Computed values

According to vdW-DF-C09, a hafnium-on-zirconium substitution (HfZr) in orthorhombic Zr2TiSnN4Cl4 (space group #42) (1 in 6) (remark: doubtful: it includes the strain energy of another functional's geometry) has a substitution energy E_sub of -0.12 eV.

At the PBE+D3 level, orthorhombic Sr3Ca3Au2ZnHg (space group #38) (remark: doubtful: it includes the strain energy of another functional's geometry) shows a ΔEf of -0.45 eV/atom.

At the PBE+D3(BJ) level, a neutral Te vacancy (site 4 of 6) in BiSb3Te6 (space group Cm) (30-atom cell, from the pure elements) shows a ΔEf of 1.27 eV.

Experiment gives Sc2Si2O7 (C2/m) a volume of 11.47 Å³/atom (diffraction). According to DFT-PBE, thortveitite (scandium pyrosilicate) has a volume per atom of 11.8 Å³/atom.